DFT results

Compound; Space group; Functional; Remark; Bulk modulus [GPa]; experiment
InBPAs; Pmm2; r2SCAN; -; 92; -
BeHgGeTe₄; I4̄; SevenNet-0 (machine-learned potential); -; 27; -
ScInW₂O₈; P3̄m1; PET-MAD-S 1.6 (machine-learned potential); -; 36; -
ScPdCuSn; F4̄3m; HSE06; -; 120; -
Mg3CdZn4S8; P3m1; PBEsol; -; 67; -
W₃Ge₄; I4/mmm; PBEsol; -; 209; -
NiAg₃In₂; P3̄m1; PBEsol; -; 113; -
Sc₂Se₃; R3̄m; optPBE-vdW; -; 31; -
Bi3SbSi2O10; P1; r2SCAN; doubtful: the cell is unstable against strain in DFT; 65; -
ZnNi₂In; P6₃/mmc; PBEsol; -; 140; -
CuScSe₂; I4̄2d; PET-OMat-S (machine-learned potential); -; 58; -
Cd2LaS3; P-3m1; HSE06; -; 56; -
V6RhSi; Pm-3; PET-OMAD-S (machine-learned potential); -; 202; -
Hf₃Se₃S₂Te; P1; PET-OMat-S+D3(BJ) (machine-learned potential); -; 33; -
ZrGeO₄; C2/m; PBEsol; -; 141; ZrGeO4 (I41/a): bulk modulus 238 GPa
AlLaZnIn2; I4mm; SevenNet-0 (machine-learned potential); -; 54; -
FrAuS; Cmcm; PBEsol; -; 14; -
Ga₂Te₅; C2/m; SevenNet-0+D3(BJ) (machine-learned potential); -; 23; -
Zr₂TiMoN₄; I4/mmm; PBEsol; -; 292; -
Rb₂InGaH₄; Amm2; PET-OMAD-S+D3(BJ) (machine-learned potential); -; 19; -
In₃NbO₄; Imm2; PBEsol; -; 26; -
CaLaNi; Cmcm; PBEsol; -; 34; -
Co₇Ge; Fm3̄m; PBEsol; -; 235; -
YNiGa2Al4; P4/mmm; MACE-MPA-0 (machine-learned potential); -; 85; -
Ba₂ZnO₂Cl₂; C2/m; SevenNet-l3i5 (machine-learned potential); -; 34; -
Zr₃TiC; Pm3̄m; HSE06; -; 138; -
AuMgCu2; P4/mmm; HISS; -; 102; -
Ce₂Co₂Si₅Ge; Amm2; PBEsol; -; 131; -
CaPdTe; F4̄3m; PET-OMat-S (machine-learned potential); -; 60; -
AuGaSe2; P42/m; r2SCAN; -; 10; -
V₃P; Pm3̄n; PET-MAD-S 1.6 (machine-learned potential); -; 182; -
Ge; Cmcm; r2SCAN; -; 60; Ge (diamond cubic, Fd-3m): bulk modulus 77 GPa